Computed values

1. Mg2Sb2Se3SI2 [Cm, no. 8]: r2SCAN meta-GGA volume 27.7 Å^3/atom
2. Ba3Sr3AsP2Br3 [Cm]: GAM (remark: doubtful) reciprocal of the direction-averaged inverse hole effective mass 2.638 m₀
3. CsNaSeF6 [P312]: PET-MAD-S 1.6+D3(BJ) (machine-learned potential) volume 19.8 Å^3/atom
4. Ta2V2CN [P-3m1, no. 164]: DFT (PBEsol) volume 12.0 Å^3/atom
5. InCdVBr6 [P312]: r2SCAN meta-GGA calculated bandgap 0.00 eV
6. BeGeN2 [I-42d, no. 122], -0.8% (100) biaxial strain: DFT (PBEsol) isotropic average of the lattice thermal conductivity tensor at room temperature 82.47 W/(m·K), phonon thermal conductivity perpendicular to the c-axis at room temperature 78.84 W/(m·K), c-axis component of the lattice thermal conductivity tensor at room temperature 89.73 W/(m·K), isotropic average of the lattice thermal conductivity tensor at room temperature in the absence of isotopic disorder 102.6 W/(m·K)
7. Sr2Cu2SiGe [P-6m2, no. 187]: HSE06 hybrid DFT enthalpy of formation -0.36 eV per atom
8. Pd2NiSn4 [R-3m]: HSE06 hybrid DFT DOS within ~0.2 eV of E_F 0.295 states/eV per atom
9. Pd2Ge [P4/nmm, no. 129]: r²SCAN+SOC volume 15.5 Å^3/atom
10. cubic monocalcium silicate perovskite: AM05 ⟨ε_∞⟩ 3.826, isotropically averaged refractive index n(λ → ∞) 1.956, birefringence Δn (n_e − n_o) 0.000; vs experiment: CaSiO3 (phase not stated): refractive index 1.63 (powder); CaSiO3 (wollastonite, P-1): size of the birefringence 0.014 (at 589 nm, gamma minus alpha)
11. Be2Ge2P3Sb [C2, no. 5]: HSE06 hybrid DFT volume 19.1 Å^3/atom
12. gamma′-trinickel aluminide: SOGGA DOS within ~0.2 eV of E_F 0.901 states/eV per atom, average electron speed at the Fermi level 2.376 10⁵ m/s, spin polarisation in the vicinity of the Fermi level -38.19 %, largest atomic spin magnetic moment 0.246 μ_B; vs experiment: ordered moment 0.075 μB (cubic Cu3Au type (L1_2), for Ni, magnetisation)
13. hafnium zirconate [P-4m2, no. 115]: DFT (PBEsol) min. optical phonon freq. at Γ (imag. as negative) 98.33 cm-1, isotropic average of the lattice thermal conductivity tensor at room temperature 4.115 W/(m·K), phonon thermal conductivity perpendicular to the c-axis at room temperature 4.488 W/(m·K), c-axis component of the lattice thermal conductivity tensor at room temperature 3.371 W/(m·K), isotropic average of the lattice thermal conductivity tensor at room temperature in the absence of isotopic disorder 4.121 W/(m·K)
14. HfSnO4 [Cmmm, no. 65]: MS-B86bl volume 12.5 Å^3/atom
15. LaCoNiP2 [I-4m2, no. 119], -1% (001) biaxial strain: r2SCAN meta-GGA min. optical phonon freq. at Γ (imag. as negative) 114.2 cm-1
16. LuTaP2 [P63/mmc]: HISS min. optical phonon freq. at Γ (imag. as negative) 74.37 cm-1
17. ZrPd [P4/nmm, no. 129]: r2SCAN meta-GGA min. optical phonon freq. at Γ (imag. as negative) 105.3 cm-1
18. Zr2Pd2Ag2InAl [P-4m2, no. 115]: optB88-vdW DOS within ~0.2 eV of E_F 0.424 states/eV per atom
19. YSc3Al4Sn4 [Cm, no. 8]: DFT (PBEsol) calculated bandgap 0.00 eV
20. monoclinic tungsten diphosphide, +3% biaxial (100) strain at constant perpendicular cell length: DFT (PBEsol) (remark: without LO-TO splitting) highest optical phonon frequency at Γ 453 cm-1; vs experiment: unstrained WP2 (C2/m): highest zone-centre phonon 508 cm⁻¹ (single crystal, Raman scattering)
21. LaZn2GaGe [Imm2, no. 44]: r2SCAN meta-GGA DOS within ~0.2 eV of E_F 0.262 states/eV per atom, direction-averaged Drude plasma frequency 3.499 eV, (ρλ)_avg over directions 27.87 10⁻¹⁶ Ω m²
22. YPd2Ge2 [I4/mmm]: optB88-vdW (remark: without LO-TO splitting) highest optical phonon frequency at Γ 252 cm-1
23. Rb5KO2Te [P4/mmm, no. 123]: DFT (PBEsol) enthalpy of formation -0.97 eV per atom
24. Rb3K3OS2 [Fmm2, no. 42]: HSE06 hybrid DFT calculated bandgap 2.40 eV